crystal	space group	system	functional	result	observed
trigonal AlFe2Si2	P-3m1	-	HSE06 hybrid DFT	volume 12.0 Å^3/atom	-
GeSi3	I-42d	-3% uniaxial strain along [100]	DFT-LDA	total energy per atom referenced to zero strain 6.624 meV atom⁻¹; tension-positive uniaxial stress -3.331 GPa	-
Hf2Zr2Co4ZnCd	C2	-	LAK	DOS within ~0.4 eV of EF 0.790 states/eV per atom	-
In3Al2As5	R3m	+1.5% uniaxial strain along [0001]	evGW0@r2SCAN	theoretical smallest valence-to-conduction band gap at the same k-point 0.965 eV	-
tetragonal Pd5Se2Sn	I4/mmm	-	LDA (VWN)	DOS within ~0.2 eV of EF 0.412 states/eV per atom	-
rhombohedral CNaO3	R-3c	-	r2SCAN meta-GGA	DOS within ~0.2 eV of EF 0.834 states/eV per atom	-
trigonal AgCu2Pd3	P-3m1	shear strain of +3.6% between the [11-20] and [0001] directions	AM05	DOS within ~0.2 eV of EF 0.495 states/eV per atom	-
1T-HfSe2	-	(0001)-plane biaxial strain: -1.2%	DFT-LDA	theoretical energy gap 0.00 eV	unstrained HfSe2 (1T octahedral layered, P-3m1): band gap = 1.13 eV